{"formula": "TaNiGa", "sg": "F-43m", "case": "+1% biaxial strain in the (001) plane", "xc": "optB88-vdW", "volume [Å³/atom]": 15.9}
{"formula": "BaCu2Sn2", "sg": "C2/m", "xc": "HSE", "volume [Å³/atom]": 24.7}
{"formula": "S2 Se1 Zn3", "sg": "I4̄m2", "case": "-1% isotropic strain within the (100) plane", "xc": "PET-OMat-S (machine-learned potential)", "volume [Å³/atom]": 21.0}
{"formula": "N1 O2 Ti1 Y1", "sg": "I2₁2₁2₁", "xc": "MACE-MPA-0 (machine-learned potential)", "volume [Å³/atom]": 11.9}
{"formula": "Ni-Pt compound NiPt", "sg": "R3̄m", "xc": "r²SCAN", "volume [Å³/atom]": 13.4}
{"formula": "wurtzite cadmium selenide", "case": "pressure: 4 GPa", "observed": "CdSe (P63mc) at ambient pressure: volume = 28.05 Å³/atom (diffraction)", "xc": "r²SCAN", "volume [Å³/atom]": 27.1}
{"formula": "calcium platinum antimonide (Ca₂Pt₃Sb)", "sg": "R3̄m", "xc": "MACE-MPA-0 (machine-learned potential)", "volume [Å³/atom]": 20.4}
{"formula": "Ba-Zn compound BaZn₂", "sg": "P6/mmm", "xc": "HSEsol+SOC", "volume [Å³/atom]": 27.9}
{"formula": "Rb3Bi3Te2SSe3", "sg": "Cm", "xc": "GGA-PBEsol", "volume [Å³/atom]": 32.9}
{"formula": "Mn-Co-Sn compound MnCo₂Sn₃", "sg": "Cmmm", "case": "-1% isotropic strain within the (100) plane", "xc": "HSE", "remark": "doubtful: it relaxed to a cell whose proportions differ from the given one's by over 8%", "volume [Å³/atom]": 19.3}
{"formula": "ordered Sn₀.₅Ge₀.₂Si₀.₃", "sg": "R3m", "case": "pressure: 2 GPa", "xc": "PET-MAD-S 1.6 (machine-learned potential)", "volume [Å³/atom]": 27.0}
{"formula": "B1 Ba2 Cl1 O3", "sg": "P3̄m1", "xc": "r²SCAN", "volume [Å³/atom]": 20.0}
{"formula": "Mn6N", "sg": "P-31m", "case": "+0.8% biaxial strain in the (0001) plane", "xc": "GGA-PBEsol", "volume [Å³/atom]": 9.8}
{"formula": "wurtzite boron phosphide", "observed": "BP (F-43m): volume = 11.68 Å³/atom (diffraction)", "xc": "WC", "volume [Å³/atom]": 11.8}
{"formula": "sodium strontium lead chloride (Na₂SrPbCl₆)", "sg": "R3", "xc": "GGA-PBEsol", "volume [Å³/atom]": 28.2}
{"formula": "Ga1 In5 P4 Sb2", "sg": "C222", "case": "+1% [010] uniaxial strain", "xc": "MACE-MPA-0 (machine-learned potential)", "volume [Å³/atom]": 28.6}
{"formula": "Ca-Ag-Sn compound CaAg₂Sn", "sg": "Fm3̄m", "xc": "PET-MAD-S 1.6 (machine-learned potential)", "volume [Å³/atom]": 21.4}
{"formula": "Y-Sc-Zn compound YScZn₆", "sg": "P4/mmm", "xc": "LDA", "volume [Å³/atom]": 15.0}
{"formula": "TiRh2", "sg": "P63/mmc", "xc": "r²SCAN", "volume [Å³/atom]": 14.2}
{"formula": "ZnSc2In", "sg": "Cmcm", "xc": "optB88-vdW", "volume [Å³/atom]": 20.5}
{"formula": "indium aluminum nitride (In₅AlN₆)", "sg": "P3m1", "xc": "LDA", "volume [Å³/atom]": 14.3}
{"formula": "Ge1 Ru2 Si1 Y1", "sg": "I4mm", "xc": "HSE12+SOC", "volume [Å³/atom]": 16.9}
{"formula": "HgZn3S2Se2", "sg": "Pm", "case": "+3% uniaxial strain along [100]", "xc": "Stillinger-Weber (force field)", "volume [Å³/atom]": 22.8}
{"formula": "Sn2CdS2Se", "sg": "P3m1", "xc": "HSE", "volume [Å³/atom]": 24.3}
{"formula": "Ca6 Ge2 O1", "sg": "Fm3̄m", "xc": "SevenNet-l3i5 (machine-learned potential)", "volume [Å³/atom]": 24.9}
{"formula": "magnesium metastannate", "sg": "P2₁/m", "case": "+1.5% isotropic strain within the (001) plane", "xc": "MACE-MPA-0+D3(BJ) (machine-learned potential)", "volume [Å³/atom]": 14.0}
{"formula": "Mn-Ir compound MnIr₂", "sg": "Cmmm", "xc": "BEEF-vdW", "volume [Å³/atom]": 14.0}
{"formula": "H2 K2 S1", "sg": "I4/mmm", "xc": "PET-OMAD-S (machine-learned potential)", "volume [Å³/atom]": 19.6}
{"formula": "ordered KLiSe₀.₅Te₀.₅", "sg": "P4mm", "case": "+2.4% [110] uniaxial strain", "xc": "PET-OMat-S (machine-learned potential)", "volume [Å³/atom]": 28.1}
{"formula": "Ga5AlSb4As2", "sg": "P3m1", "xc": "HSE12+SOC", "volume [Å³/atom]": 27.2}
{"formula": "Sc5In3N8", "sg": "Immm", "xc": "GGA-PBEsol", "volume [Å³/atom]": 11.7}
{"formula": "La-Pd-Al compound LaPd₂Al₃", "sg": "P6/mmm", "observed": "volume = 18.51 Å³/atom (diffraction)", "xc": "LDA", "volume [Å³/atom]": 17.7}